First-principles data

According to BLYP, antifluorite lithia has a rigidity modulus μ of the isotropic aggregate of 67.6 GPa, an isotropic Young's modulus of 158 GPa, an isotropic Poisson's ratio of 0.165, an elastic stiffness constant C<sub>11</sub> of 203 GPa, an elastic stiffness constant C<sub>12</sub> of 16.2 GPa and an elastic stiffness constant C<sub>13</sub> of 16.2 GPa. In experiments on it, the Young's modulus is 140 GPa (ceramic), the C11 is 216 GPa and the C12 is 21.5 GPa (300 K, inelastic neutron scattering).